DFT results

## C$_{5}$H$_{4}$O$_{3}$N$_{2}$ [Cmc2$_{1}$]
r2SCAN+rVV10 results
volume per atom: 9.0 Å³ per atom
measured: volume = 9.65 Å³/atom (298 K, diffraction)